According to r²SCAN+rVV10, TiO2 in P2_1/c, no. 14 (at the lattice parameters of HfO2) has a conduction-band effective mass of 1.26 m_e. In experiments on unstrained TiO2 (anatase, I41/amd), the electron mass is 1 m_e (approximate).
According to GFN1-xTB (tight binding), Mo2S3Se in P-6m2 (remark: doubtful: it relaxed to a cell whose proportions differ from the given one's by over 8%) has a volume per atom of 18 Å³ per atom.
According to r2SCAN, NiZnSn8 in C222 has a volume per atom of 24 Å³ per atom.
According to r²SCAN+rVV10, Li2SnN2 in P-3m1 (remark: without LO-TO splitting) has a maximum zone-center phonon frequency (no LO-TO splitting) of 596 cm^-1.
According to rigid-ion Morse (force field), MgZn5O6 in Cm, no. 8 ((001) plane strained biaxially by -1.6%) has a volume per atom of 12 Å³ per atom.
According to PBEsol, C54 TiSi2 in Fddd, no. 70 (12 GPa) has a volume per atom of 13 Å³ per atom. In experiments on TiSi2 (Fddd) at ambient pressure, the volume is 14.14 Å³/atom (diffraction).
At the PBEsol level, delafossite PtCoO2 (4.5 GPa) shows a ⟨vF⟩ of 6.067 10⁵ m/s, a directionally averaged bare plasma frequency of 4.625 eV, a basal-plane Drude plasma energy ħω_p of 5.662 eV, a ρ0λ averaged over transport directions of 19.32 10⁻¹⁶ Ω m² and an in-plane ρλ product of 12.89 10⁻¹⁶ Ω m².
At the rev-vdW-DF2 level, InBNP in P-6m2 (on the lattice of GaBNP) shows a calculated E_gap of 0.0 eV.